LaB2C2 (P4/mbm): theory against experiment

Volume: calculated: MS-B86bl 11.64 Å³/atom; MACE-MPA-0 (machine-learned potential) 11.45 Å³/atom; r²SCAN+rVV10 11.55 Å³/atom; LDA 11.11 Å³/atom; PET-MAD-S 1.6 (machine-learned potential) 11.62 Å³/atom; r2SCAN 11.62 Å³/atom; PET-OMAD-S (machine-learned potential) 11.45 Å³/atom; SCAN 11.54 Å³/atom; SevenNet-0 (machine-learned potential) 11.6 Å³/atom; PBE 11.62 Å³/atom; PET-OMat-S (machine-learned potential) 11.56 Å³/atom; PBEsol 11.33 Å³/atom | expt.: 11.55 Å³/atom (diffraction)
Lattice constant c: calculated: PBE 3.983 Å; r2SCAN 3.99 Å; PBEsol 3.911 Å | expt.: 3.975 Å (polycrystal, powder X-ray diffraction); 3.959 Å (diffraction)
Lattice constant a: calculated: r2SCAN 5.39 Å; PBE 5.402 Å; PBEsol 5.381 Å | expt.: 5.402 Å (diffraction)